MnPt₁₂Y₃ (P4/mmm) by DFT-r2SCAN -> mean atomic volume 17 Å³/atom
Sc6CoSb2 (P-62m) by DFT-r2SCAN -> mean atomic volume 22 Å³/atom
Cu₂Rb₂Te₄V (C222) by r2SCAN+rVV10 -> mean atomic volume 30 Å³/atom
Ba₅BiIn₂ (I4/mcm) by DFT-r2SCAN -> mean atomic volume 45 Å³/atom
yellow-phase RbSnI3 (Pnma) by r2SCAN+rVV10 -> mean atomic volume 41 Å³/atom; vs observed: volume 41.84 Å³/atom (diffraction)
AtC₂LaO₆ (C2/c) by DFT-r2SCAN -> mean atomic volume 15 Å³/atom
Cu₃Ga₂O₁₈Se₆ (P2₁/c) by r2SCAN+U -> mean atomic volume 13 Å³/atom; vs observed: volume 13.08 Å³/atom (293 K, diffraction)
BH₁₂N₄Na (Cc) by DFT-r2SCAN -> mean atomic volume 8 Å³/atom
CuIr₄Si₃Y₂ (P-4m2) by DFT-r2SCAN -> mean atomic volume 17 Å³/atom
PtIn10Se10 (Pbam) by r2SCAN+rVV10 -> mean atomic volume 27 Å³/atom
Sr2GeS8O28 (P21/c) by DFT-r2SCAN -> mean atomic volume 14 Å³/atom
SrPd3P (P4/nmm) by DFT-r2SCAN -> mean atomic volume 19 Å³/atom